Simulation summary

MACE-MPA-0 (machine-learned potential) predicts that MgHg4S5 (R3m) has a compression modulus of 49 GPa. DFT (PBE) predicts that ordered YSc$_{0.5}$In$_{0.5}$N$_2$ (R-3m) has a heat of formation of -1.29 eV per atom. Experimentally, InN (P63mc) has a volume of 15.39 Å³/atom (diffraction). DFT (LDA) gives rock-salt InN a volume per atom of 12.2 Å^3/atom. DFT (PBEsol) gives Cd5BeS3Se3 (P3m1) a directionally averaged hole effective mass (harmonic mean) of 0.289 m_e, a Voigt–Reuss–Hill shear modulus of 17.49 GPa, a Young's modulus (Voigt–Reuss–Hill average) of 47.73 GPa, an elastic stiffness coefficient c$_{11}$ of 81.49 GPa and an elastic stiffness coefficient c$_{12}$ of 44.59 GPa. PBE+D3(BJ) gives ordered In$_{0.5}$Ga$_{0.5}$Se (R3m) a unit-cell edge length a of 3.897 angstrom, a cell length c of 24.46 angstrom, a D$_{calc}$ of 5.304 g/cm3 and a mean nearest-neighbour (NN) spacing of 2.572 angstrom. MACE-MPA-0+D3(BJ) (machine-learned potential) predicts that NaLiTa2O6 (R32) has a volume per atom of 11.4 Å^3/atom. Experimentally, BaO (rock salt, Fm-3m) has a density of 5.992 g/cm³ (298 K, X-ray density). PBE+D3(BJ) gives BaO (P4/nmm) a D$_{calc}$ of 6.244 g/cm3, a mean nearest-neighbour (NN) spacing of 2.574 angstrom, a unit-cell edge length a of 4.657 angstrom, a cell length c of 3.759 angstrom and a mean bond length between the Ba site and its 4 nearest neighbours of 2.574 angstrom. revPBE predicts that Ta$_2$O$_5$ (Pmmn) (-0.75% uniaxial strain along [001]) has a directionally averaged hole effective mass (harmonic mean) of 2.086 m_e. DFT (PBE) gives LaScSi$_2$O$_7$ (C2) (+2.4% biaxial strain in the (010) plane, other dimensions held) a directionally averaged hole effective mass (harmonic mean) of 2.631 m_e, a strain energy of 14.01 meV per atom and a mean in-plane stress σ$_∥$ (positive = tensile) of 7.144 GPa. DFT (PBEsol) gives ordered IrGe$_{0.4}$Si$_{0.6}$ (P4/mmm) (on the lattice of Co5Ge2Si3) a mean nearest-neighbour (NN) spacing of 2.409 angstrom and an Ir-site bond distance averaged over the first neighbor shell of 2.563 angstrom. DFT (PBE) gives LiCuAg$_6$O$_4$ (C2) (+2% biaxial strain in the (010) plane) a unit-cell edge length a of 8.717 angstrom, a length of lattice vector b of 9.480 angstrom, a cell length c of 5.962 angstrom, a D$_{calc}$ of 7.223 g/cm3, a mean nearest-neighbour (NN) spacing of 2.114 angstrom and a shortest O–neighbor distance in the first coordination shell of 2.054 angstrom. DFT (PBEsol) gives ordered Ta$_{0.5}$Nb$_{0.5}$B (Amm2) (+1% uniaxial strain along [100]) a density of states N(E) averaged over approximately E$_F$ ± 0.2 eV of 0.221 states/eV per atom, a strain energy of 1.512 meV per atom and an axial stress under uniaxial loading (tensile positive) of 4.831 GPa.